Computed values

Within DFT-HSE06, monoclinic BeTlBr3 (C2/m, No. 12) is found to have a calculated smallest direct gap of 4.848 eV and a hole mass (harmonic mean over directions) of 1.452 m_e. Within DFT-HSE06, Ga substituting for Si (next to 4 C) in Si2C (I-4m2) (1 in 20) is found to have a substitution energy of 0.24 eV. tetragonal Hf2PtSi2 (P4/mbm, No. 127) was studied in DFT-PBEsol (remark: without LO-TO splitting), where its highest zone-center phonon frequency equals 464 cm-1. monoclinic SnGePb3Si3 (Cm, No. 8) was studied in DFT-PBEsol (remark: doubtful: the cell and its end members may not have kept one structure), where its energy of mixing from SnGeSi6 and SnGePb6 in the P-42m structure equals 154.0 meV/atom. The (11-20) facet of trigonal CsAgSnCl6 (P312, No. 149) (10.2 Å film) was studied in DFT-PBEsol, where its ionization energy equals 6.36 eV. Within DFT-HSE06, tetragonal RbCl2F (P4/mmm, No. 123) is found to have a volume of 27.9 Å³/atom. A (11-20) film of MgSn2As2 (about 8 Å thick (on the ordered crystal's own axes), with Pb for the outermost Sn) was studied in DFT-HSE06, where its calculated smallest direct gap equals 0.388 eV. The (11-20) facet of trigonal RbLi2AcBi2 (P-3m1, No. 164) (4.9 Å film) was studied in DFT-r2SCAN, where its electron affinity equals 2.25 eV. The (100) surface of NaAuO2 (Cmcm) (7.2 Å film) was studied in DFT-HSE06, where its electron affinity equals 3.00 eV. Within DFT-r2SCAN, orthorhombic TaPbSe2 (Cmcm, No. 63) is found to have a volume of 24.5 Å³/atom. In the lab, TaPbSe2 (P-6m2) shows a volume of 23.96 Å³/atom (diffraction). monoclinic ordered Zr2.5Ti0.5Pt2Ni (Pm, No. 6) was studied in DFT-r2SCAN, where its formation energy equals -0.92 eV/atom. filled skutterudite YFe4P12 was studied in DFT-PBEsol, where its density of states within about 0.4 eV of the Fermi level equals 0.492 states/eV per atom, its shear modulus (Hill average) equals 122.1 GPa, its Young's modulus (Hill average) equals 297.1 GPa, its elastic constant C11 equals 350.9 GPa, its elastic constant C12 equals 87.20 GPa and its elastic constant C44 equals 115.9 GPa. A neutral Ti-on-Nb antisite defect (TiNb) in trigonal Zr2Ti3NbN6 (P3m1, No. 156) (48-atom cell) was studied in DFT-r2SCAN (remark: doubtful: the cells may differ in a second way, such as a distortion that only some of them made, so their differences needn't come from the stated change), where its largest shift of a host atom equals 0.113 Å. Cd substituting for Zn (CdZn) (next to 12 Ni, 1 Zn and 3 Zr) in trigonal ZrNi8Zn3 (P3m1, No. 156) (1 in 9) was studied in DFT-r2SCAN, where its lattice constant a equals 4.721 Å, its lattice constant c equals 7.674 Å, its mean distance from the doped site to its 16 nearest neighbours equals 2.841 Å and its change in volume per atom equals 1.026 %. The (001) surface of SnN2 (Pa-3) (5.1 Å film) was studied in DFT-r2SCAN, where its surface energy equals 1.61 J/m2. Within DFT-r2SCAN, a neutral vacant Cu site (VCu) (site 3 of 5) in orthorhombic AgCu9 (Cmmm, No. 65) (50-atom cell) is found to have a density of states within about 0.4 eV of the Fermi level of 0.273 states/eV per atom.